Simulation summary

We ran AM05 on AlSc3O6 in R3 (-3% strain applied along the [0001] axis) (remark: doubtful) and found that its conduction-band effective mass is 2.80 m₀.

We ran HSE06@PBE on Sn3GeSi2N8 in Pm (+1.5% biaxial strain in the (100) plane) and found that its calculated minimum direct energy gap is 2.314 eV.

When rutile germania in P42/mnm (+6.75% shear, axes [100] and [001]) is calculated with rigid-ion Morse (force field), the energy difference ΔE with respect to the unstrained lattice is 22.60 meV/atom and the shear stress σ_s is 11.36 GPa.

When In2B2N3P in P3m1 is calculated with PBE+D3(BJ), the mass density is 5.123 g cm⁻³, the ⟨d_NN⟩ is 2.003 Å, the lattice constant a is 2.700 Å, the unit-cell parameter c is 16.65 Å and the first-shell ⟨d⟩ at the In site is 2.531 Å.

We ran MACE-MPA-0+D3(BJ) (machine-learned potential) on LuOBiS2 in P4/nmm (remark: without LO-TO splitting) and found that its highest-frequency Γ mode without LO–TO splitting is 479 cm⁻¹.

When L12 TaCo3 in Pm-3m ((111)-plane biaxial strain: +3%, cell clamped out of plane) is calculated with PBEsol, the DOS within ~0.2 eV of E_F is 1.121 states/eV per atom, the mean Fermi velocity ⟨v_F⟩ is 2.286 10⁵ m/s and the average in-plane stress (tensile positive) is 17.01 GPa.

When ordered InP0.25As0.25Sb0.5 in P3m1 (biaxially strained by -0.75% in the (0001) plane) is calculated with RPBE, the energy difference ΔE with respect to the unstrained lattice is 1.039 meV/atom and the average in-plane stress (tensile positive) is -0.662 GPa.

When ordered Sr0.5Ca0.5CuS2 in P4/mmm is calculated with SevenNet-l3i5 (machine-learned potential) (remark: without LO-TO splitting), the highest-frequency Γ mode without LO–TO splitting is 268 cm⁻¹.

When MnSi (P213) is measured, the saturation moment per atom is 0.2 μB (B20, spontaneous moment per Mn; helimagnetic in zero field). When B20 manganese monosilicide in P213 is calculated with PBEsol, the net magnetic moment μ is 0.5 μB/atom.

When LaScAl2O6 in P-3m1 is calculated with PBEsol, the V/N is 12 Å³/atom.

When ErCo2Zn2 in P4/nmm is calculated with PBE, the lattice constant a is 3.739 Å and the unit-cell parameter c is 11.30 Å.

When In2NSb in P3m1 is calculated with PBE (remark: doubtful), the DOS within ~0.2 eV of E_F is 0.268 states/eV per atom and the mean Fermi velocity ⟨v_F⟩ is 7.682 10⁵ m/s.

In the lab, unstrained KF (Fm-3m) shows a volume of 19.11 Å³/atom (diffraction). When rock-salt potassium fluoride (+1% strain applied along the [001] axis) is calculated with revPBE+D3(BJ), the V/N is 19 Å³/atom.

When Ga5AlP6 in Cm (biaxially strained by +1.5% in the (001) plane) is calculated with HSE06@PBE, the calculated minimum direct energy gap is 2.062 eV.

When ordered AlSb0.25As0.75 in P-43m is calculated with PBE0, the calculated minimum direct energy gap is 2.097 eV.

When AuAg3In in R3m (biaxially strained by +1.5% in the (0001) plane) is calculated with r2SCAN, the V/N is 19 Å³/atom.

We ran r2SCAN on Sn2CGe in P-4m2 (external pressure of 3 GPa) and found that its relative volume change is -3.397 %.

We ran PBE on TaSiC2 in P3m1 and found that its enthalpy of formation is -0.1 eV atom⁻¹.

When ordered InTe0.25Se0.5S0.25 in Fmm2 is calculated with HSE06, the calculated minimum direct energy gap is 0.390 eV.

When Ba2TiSnO6 in P4/mmm (+1% strain applied along the [100] axis) is calculated with PBEsol, the V/N is 13 Å³/atom.

When ordered Cd0.25Hg0.25Zn0.5S in Cm (biaxially strained by -3% in the (100) plane) is calculated with AM05, the conduction-band effective mass is 0.12 m₀.

We ran LDA on PtNiSi2 in Pmc21 (-2% biaxial strain in the (010) plane) and found that its calculated E_gap is 0.0 eV.

Experimentally, CrN (Fm-3m) has an ordered moment of 2.4 μB (for Cr, in the orthorhombic phase below the Néel point, by neutron diffraction). We ran PBEsol on rock-salt chromium nitride (remark: not the ground state) and found that its DOS within ~0.2 eV of E_F is 1.198 states/eV per atom, its mean Fermi velocity ⟨v_F⟩ is 2.441 10⁵ m/s, its spin polarization near E_F is 58.99 % and its largest single-site spin moment (m_max) is 1.931 μB.

We ran LAK on ScCd3 in Fm-3m (external pressure of 3 GPa) and found that its DOS within ~0.2 eV of E_F is 0.345 states/eV per atom and its mean Fermi velocity ⟨v_F⟩ is 7.451 10⁵ m/s.